First-principles data

Experimentally, CuBS2 (I-42d) has a band gap of 3.61 eV (powder, UV-Vis diffuse reflectance).
Q: What does HSE06+D3 give for CuBS2 in I-42d?
A: The calculated minimum direct band gap is 2.65 eV, the ρ is 4.20 g/cm^3 and the energy relative to competing phases is -93 meV atom⁻¹.

Q: What does r2SCAN meta-GGA give for Hg2Zr12N11 in P-3m1?
A: The Wulff-shape surface energy Σγ_hkl A_hkl/ΣA_hkl is 1.30 J/m2, the area fraction of the dominant facet family in the Wulff shape is 49 %, the flatness of the equilibrium crystal habit is 1.86, the elongation of the equilibrium morphology is 1, the particle sphericity from the Wulff construction is 0.80 and the formation energy of a 5 nm nanoparticle is -1.565 eV atom⁻¹.

Task: estimate the r2SCAN meta-GGA result for Ba4Rh6O19 in I23 (remark: the magnetic order is undecided).
Answer: largest atomic magnetic moment 0.81 μB, magnetization 0.34 T, magnitude of the spin polarisation of the Fermi-level density of states 100 % and energy advantage of parallel spin alignment over the best alternative arrangement -1 meV per magnetic atom

Task: estimate the HSE06 hybrid DFT result for Y12AuNb3O28 in P2.
Answer: total magnetic moment per atom 0.00 μB per atom

Q: What does r2SCAN+rVV10 give for K4SnS4 in P-43n?
A: The volume is 30.2 Å3/atom.

Experiment gives Ag2S (α, orthorhombic, P21/c) a formation enthalpy of -32.6 kJ/mol (298 K).
Task: estimate the r2SCAN+rVV10 result for Ag2S in I4132.
Answer: formation energy -0.10 eV atom⁻¹

Task: estimate the r2SCAN meta-GGA result for BaAg2SiS4 in I-42m (elements: metals) (remark: another defect is cheaper).
Answer: lowest antisite pair formation energy 1.96 eV

Task: estimate the HSE06 hybrid DFT result for LiCd2Zn2AlS6 in P21.
Answer: calculated minimum direct band gap 3.38 eV

Task: estimate the the study of a defect (r2SCAN, against HSE06's band edges, with one trapped carrier's self-interaction removed) result for a lithium-on-beryllium substitution in SrBe2N2 in I4/mcm.
Answer: defect formation energy for a midgap Fermi level, minimized over the allowed atomic chemical potentials 1.31 eV

Q: What does G0W0@r2SCAN (with r2SCAN's spin-orbit coupling added) give for HgCd6Te7 in R3?
A: The calculated direct bandgap Eg,dir (G0W0 with SOC) is 1.21 eV and the calculated minimum direct gap minus fundamental gap from G0W0 with spin-orbit coupling is 0.00 eV.

When MgAl2O4 (Fd-3m) is measured, the electronic permittivity is 2.95 (square of refractive index, labelled sodium D line).
Q: What does HSE06 hybrid DFT give for CaTi2O4-type magnesium aluminium oxide?
A: The high-frequency dielectric constant is 3.07, the lowest zone-centre optical mode frequency is 115 cm⁻¹ and the frequency of the highest optical mode at the Γ point (LO–TO splitting included) is 876 cm⁻¹.

Q: What does HSE06 hybrid DFT give for MnU4N8 in P-1?
A: The calculated VBM–CBM gap is 0.00 eV.